According to a calculation of effective masses (r2SCAN on HSE06's structure, without spin-orbit coupling), α-Ge₃N₄ has an energy separation between the CBM and the opposite-spin conduction band edge of 0.00 eV, an energy of the next band above the CBM at the same k-point, relative to the CBM of 1.66 eV, a smallest energy separation to the next band among states near the valence band maximum of 0.37 eV, a minimum eigenvalue of the hole effective-mass tensor of 0.50 m_0, a highest hole effective mass in any crystal direction of 44.03 m_0 and an abs(E_v↑ − E_v↓) of 0.00 eV.
At the r2SCAN+rVV10 level, PbLa₆HfO₁₂ (R-3) shows a net magnetic moment μ of 0.00 Bohr magnetons per atom.
According to HSE06+D3, As₁₅Te₂S₁₆Br₁₅ (P1) has a theoretical SOC-corrected band gap of 1.10 eV, a density of 4.38 g cm⁻³ and an energy relative to the most stable decomposition products of 29 meV atom⁻¹.
According to DFT-r2SCAN, Ti29N31 (P-1) has an elongation of the equilibrium crystal shape of 1, a Wulff shape flatness of 1, a percentage of total facet area from the dominant form in the equilibrium morphology of 33 %, a Wulff-shape surface energy Σγ_hkl A_hkl/ΣA_hkl of 1.47 J m⁻², a formation energy ΔE_f for a 5 nm crystallite of -1.769 eV per atom and a Wulff crystal sphericity of 0.81.
According to r2SCAN+rVV10, Ga₂TeSe (R3m) has a heat of formation of -0.51 eV per atom.
As measured, SrMnO3 (4H hexagonal perovskite, P63/mmc) has a band gap of 2.5 eV (film, UV-Vis transmission). At the DFT-HSE06 level, α-SrMnO₃ (P6₃/mmc) shows a theoretical direct band gap of 3.54 eV.
At the DFT-r2SCAN level, TaAgAl (P2/m) shows a net magnetic moment μ of 0.00 Bohr magnetons per atom.
According to DFT-r2SCAN, CaScMg₇Sn (P4/nmm) has a heat of formation of -0.12 eV per atom.
At the r2SCAN+U level, a neutral vacant oxygen site (Va_O) in Cu₂Ti₃Ta₂O₁₃ (C2/c) shows a vacancy-induced change in total magnetic moment of 0.00 μ_B.
According to DFT-r2SCAN, the hydrogen interstitial (Hᵢ) in LuAlO₃ perovskite has an E_b of one added H atom of -3.53 eV, a volume change on inserting one H atom of 3.0 Å3 and a change in total magnetic moment of the cell on adding one H atom of 1 μ_B.
According to DFT-PBEsol, Zr2PbB2 (P-6m2) has a density of 8.98 g cm⁻³, an energy relative to the most stable decomposition products of -3 meV atom⁻¹ and a density of states at the Fermi level of 0.23 per eV per atom.
At the DFT-r2SCAN level, the Ni₃Ir₂Zn₄GeSb (0001) surface (P3m1) shows an E_ad of H using r²SCAN of -0.77 eV, an adsorption energy of CO calculated with the r²SCAN functional of -2.39 eV and a difference in adsorption energy (H minus CO) at the r2SCAN level of 1.61 eV.
At the DFT-HSE06 level, NdCuO₃ (R-3c) (remark: 4f levels left out) shows a theoretical direct band gap of 2.36 eV.
According to DFT-r2SCAN, Ba₂GaRhSe₅ (P-1) has a density of 5.60 g cm⁻³, an energy relative to the most stable decomposition products of 90 meV atom⁻¹ and a cohesive energy E_c of 4.12 eV per atom.
According to DFT-r2SCAN, LiGaTe₂ (Pna2₁) has a V/N of 30.2 Å3/atom.
At the DFT-PBEsol level, PdGe₂ (Cmce) shows a theoretical bandgap energy of 0.00 eV.
According to DFT-r2SCAN, HgSiSe₃ (Pnma) has a density of 5.46 g cm⁻³, an energy relative to the most stable decomposition products of 38 meV atom⁻¹ and a cohesive energy E_c of 2.93 eV per atom.
At the DFT-r2SCAN level, K₂CuVTe₄ (Fddd) (temperature: 300, carriers: electrons, doping: 19) shows an AMSET n-type PF_best/PF_worst at room temperature and the optimal doping for the best axis of 124.3, a maximum n-type thermoelectric figure of merit at room temperature for an assumed κ_L of 0.39, a conduction-band deformation potential of 0.2 eV and an optical dielectric constant (AMSET input) of 9.6.
According to DFT-r2SCAN, Ti5B6 (Cmmm) has a theoretical bandgap energy of 0.00 eV.
According to r2SCANh, Zn₁₆PdSn₇O₃₂ (C2/m) has a heat of formation of -1.66 eV per atom.
At the DFT-r2SCAN level, CuGaSi₂P₄ (I-42m) shows an optical dielectric constant calculated with r2SCAN of 11.13.
According to r2SCAN+rVV10, Bi₃₁TcAs₁₆S₃₁Cl (Pm) has a V/N of 25.6 Å3/atom.
According to DFT-r2SCAN, Sr₂ZrGeO₆ (I4/m) has a V/N of 12.4 Å3/atom.
At the DFT-r2SCAN level, the Ca₃LaFe₈As₈ (001) surface (P222) shows a surface energy γ of 0.62 J m⁻².
At the r2SCAN+rVV10 level, CsZr₂(AsO₄)₃ (R-3c) shows an energy of the next band above the CBM at the same k-point, relative to the CBM of 0.18 eV, a smallest energy separation to the next band among states near the valence band maximum of 0.00 eV, a minimum eigenvalue of the hole effective-mass tensor of 10.63 m_0, a highest hole effective mass in any crystal direction of 18.14 m_0, an abs(E_v↑ − E_v↓) of 0.00 eV and an energy separation between the highest and second-highest valence bands at the VBM k-point of 0.05 eV.
According to DFT-r2SCAN, Sc₂ZrGe₅Te (Pmmn) has a heat of formation of -0.68 eV per atom.
At the DFT-r2SCAN level, Pd₅Hg (Cm) shows a density of 12.87 g cm⁻³, an energy relative to the most stable decomposition products of 39 meV atom⁻¹, a cohesive energy E_c of 3.57 eV per atom and a density of states at the Fermi level of 1.03 per eV per atom.
Experimentally, CdTe (F-43m) has a density of 5.85 g/cm³ (polycrystal, hot-pressed) and a cohesive energy of 2.2 eV per atom. According to r2SCAN+rVV10, CdTe (I-43d) has a density of 5.97 g cm⁻³, an energy relative to the most stable decomposition products of 102 meV atom⁻¹ and a cohesive energy E_c of 2.32 eV per atom.
At the DFT-r2SCAN level, KYZrO₄ (Pmmn) shows a modulus of elasticity in shear of 33 GPa and an E of 84 GPa.
At the DFT-r2SCAN level, RbNaLu₂O₄ (P-6m2) shows a B_0 of 95 GPa.
At the DFT-HSE06 level, BaHgO₂ (R-3m) shows a theoretical bandgap energy of 4.03 eV.
At the DFT-r2SCAN level, HfZr₂Si₄Se (I-4m2) shows a density of 6.55 g cm⁻³, a cohesive energy E_c of 5.76 eV per atom and a density of states at the Fermi level of 0.277 per eV per atom.